Q: What does DFT-PBE give for alpha-AlF3 [R-3c] (remark: without LO-TO splitting)?
A: The highest-frequency Γ mode without LO–TO splitting is 685 cm^-1.

Task: estimate the DFT-PBEsol result for Pb3SnTi2O9 [Cmmm] (at 4.5 GPa).
Answer: average volume per atom 12.3 Å3/atom

Q: What does DFT (LDA) give for purple plague (AuAl₂)?
A: The DOS within ~0.2 eV of EF is 0.299 states/eV per atom and the average electron speed at the Fermi level is 11.04 10⁵ m/s.

Task: estimate the DFT-PBE result for YFe3NiC [P6/mmm].
Answer: a-axis length 5.034 angstrom and unit cell dimension c 6.768 angstrom

Task: estimate the DFT-PBEsol result for GaB2P3 [I-4m2].
Answer: orientationally averaged effective hole mass (harmonic average) 0.255 m_e

Task: estimate the SevenNet-0+D3(BJ) (machine-learned potential) result for GaScY₂N₄ [R-3m] (-1.5% [1-100] uniaxial strain).
Answer: average volume per atom 12.3 Å3/atom

Task: estimate the PBE+D3(BJ) result for Bi₂O₂Te [I4/mmm].
Answer: DOS within ~0.2 eV of EF 0.037 states/eV per atom

Q: What does DFT-PBEsol give for MgS3 [Pmm2] (remark: doubtful: the k-mesh, or the interpolation on it, may be too coarse)?
A: The a-axis length is 4.057 angstrom, the lattice constant b is 4.980 angstrom, the unit cell dimension c is 3.588 angstrom, the theoretical density is 2.760 g/cm^3 and the average nearest-neighbour interatomic distance is 2.383 angstrom.

Task: estimate the DFT (LDA) result for AlInS₃ [R32].
Answer: incompressibility 96 GPa

Task: estimate the GW (G0W0@PBE) result for cubic TiSrO₃ [Pm-3m] (+0.5% [001] uniaxial strain).
Answer: calculated bandgap 3.17 eV
Measurements on unstrained TiSrO3 (cubic perovskite, Pm-3m) find a band gap of 3.1 eV.

Q: What does GFN1-xTB (tight binding) give for Ag₃IBr₂ [P-3m1] (remark: doubtful)?
A: The orientationally averaged effective hole mass (harmonic average) is 0.518 m_e.

Task: estimate the DFT-PBEsol result for fcc Ni (spin-paired calculation).
Answer: relative energy E_rel (FM-initialized state taken as zero) 60.53 meV per Ni atom

Q: What does SCAN give for alpha-Sn [Fd-3m]?
A: The average volume per atom is 35.3 Å3/atom.
In experiments on it, the volume is 34.19 Å³/atom (diffraction).

Q: What does DFT-PBE give for Nb₃Ga₃N₈ [Pm] (ε_biax = -1% in the (100) plane)?
A: The strain energy Es is 1.564 meV/atom and the mean biaxial stress (tension positive) is -1.717 GPa.

Task: estimate the DFT-PBE result for Li2SbNbO6 [Amm2].
Answer: average volume per atom 14.6 Å3/atom

Task: estimate the PBE+D4 result for GaInO₂ [P-6m2].
Answer: average volume per atom 14.8 Å3/atom